Experiment gives NiGe (Pnma) a volume of 13.40 Å³/atom (diffraction).
Task: estimate the r²SCAN result for nickel monogermanide (NiGe) (space group Pm$\bar{3}$m).
Answer: volume 12.7 Å³ per atom

Q: What does PBEsol give for zirconium iridium bismuth oxide (Zr$_{10}$Ir$_3$Bi$_3$O$_2$) (space group P$\bar{6}$2m)?
A: The volume is 18.3 Å³ per atom.

Task: estimate the vdW-DF-cx result for As$_3$Se$_2$ (space group R$\bar{3}$m).
Answer: volume 21.5 Å³ per atom

Task: estimate the r2SCAN+U+rVV10 result for Co$_3$Ge$_2$O$_5$Cl$_4$ (space group Cm).
Answer: volume 15.5 Å³ per atom

Q: What does r2SCANh give for manganese ruthenium zinc germanide (MnRu$_{15}$ZnGe$_{15}$) (space group R3)?
A: The volume is 14.1 Å³ per atom.

Task: estimate the HSE06 result for Zn$_8$(NH$_2$)$_3$(OH)$_2$F$_{11}$ (space group P1).
Answer: volume 11.6 Å³ per atom

Q: What does r2SCAN+D4 give for bismuth platinum telluride (Bi$_2$Pt$_3$Te$_4$) (space group P$\bar{3}$m1)?
A: The volume is 25.6 Å³ per atom.

Q: What does r2SCAN+rVV10 give for Ag$_2$HgSiSe$_4$ (space group I$\bar{4}$)?
A: The volume is 25.4 Å³ per atom.

Task: estimate the r2SCAN+rVV10 result for potassium copper sulfide (KCuS) (space group Pnma).
Answer: volume 28.6 Å³ per atom

Q: What does r2SCAN+rVV10 give for Zr4Ti2TaMoSe16 (space group C2/m)?
A: The volume is 24.0 Å³ per atom.

Task: estimate the r²SCAN result for Cu3WAsSe3 (space group P2) (no spin).
Answer: volume 21.9 Å³ per atom

Task: estimate the r2SCAN+rVV10 result for W$_3$TeSe$_5$ (space group P$\bar{6}$2m).
Answer: volume 21.6 Å³ per atom

Task: estimate the r2SCAN0 result for strontium yttrium chromium fluoride (Sr$_3$Y$_8$CrF$_{32}$) (space group P1).
Answer: volume 13.4 Å³ per atom

Task: estimate the r2SCAN+rVV10 result for Zn$_2$VO$_4$F (space group Pmn2$_1$).
Answer: volume 16.9 Å³ per atom

Task: estimate the r2SCAN+rVV10 result for NaCaAlAs2 (space group Cmc21).
Answer: volume 24.2 Å³ per atom

Q: What does r2SCAN+rVV10 give for HgIn$_2$Se$_3$S (space group R$\bar{3}$m)?
A: The volume is 25.6 Å³ per atom.

Q: What does r2SCAN+rVV10 give for indium aluminum sulfide (InAlS$_3$) (space group P31c)?
A: The volume is 22.6 Å³ per atom.

Task: estimate the r2SCAN+rVV10 result for barium calcium telluride (BaCaTe$_2$) (space group P$\bar{3}$m1).
Answer: volume 37.3 Å³ per atom

Experiment gives BaYAgSe3 (Cmcm) a volume of 26.36 Å³/atom (diffraction).
Task: estimate the r²SCAN result for barium yttrium silver selenide (BaYAgSe$_3$) (space group Cmcm).
Answer: volume 27.2 Å³ per atom

Task: estimate the PBEsol result for V3W13SnAs (space group I4mm).
Answer: volume 15.8 Å³ per atom

Task: estimate the r2SCAN+rVV10 result for Pd3CuIn4 (space group Im-3m).
Answer: volume 17.0 Å³ per atom

Q: What does LDA give for Zr3Te2 (space group I4/mmm)?
A: The volume is 23.7 Å³ per atom.

Q: What does HSE06+D3 give for RbNaLiAlAs$_2$ (space group Pbcm)?
A: The volume is 21.9 Å³ per atom.

Q: What does HSE06 give for cesium hafnium oxide (Cs$_2$HfO$_3$) (space group Cmce)?
A: The volume is 25.2 Å³ per atom.

Task: estimate the r2SCAN+rVV10 result for MgCd$_2$Se$_2$S (space group Cmc2$_1$).
Answer: volume 26.3 Å³ per atom

Task: estimate the r2SCAN+rVV10 result for calcium lead telluride (CaPbTe$_2$) (space group I4$_1$/amd).
Answer: volume 33.3 Å³ per atom

Task: estimate the r2SCANh result for lead oxide (Pb$_5$O$_8$) (space group C2/m).
Answer: volume 16.8 Å³ per atom

Task: estimate the r²SCAN result for sodium hafnium titanium oxide (Na$_2$Hf$_2$Ti$_2$O$_9$) (space group P$\bar{3}$c1).
Answer: volume 12.4 Å³ per atom

Q: What does r²SCAN give for magnesium rhenium nitride (MgRe$_2$N$_4$) (space group P6$_3$/mmc)?
A: The volume is 11.4 Å³ per atom.

Task: estimate the r²SCAN result for Mn2Pt2Cu3 (space group C2/m).
Answer: volume 13.6 Å³ per atom

Q: What does HSEsol give for MgAl$_6$Si$_4$C$_9$ (space group P2$_1$/c)?
A: The volume is 10.8 Å³ per atom.

Q: What does r²SCAN give for titanium nickel silicide (Ti$_3$Ni$_2$Si$_3$) (space group Cmcm)?
A: The volume is 13.5 Å³ per atom.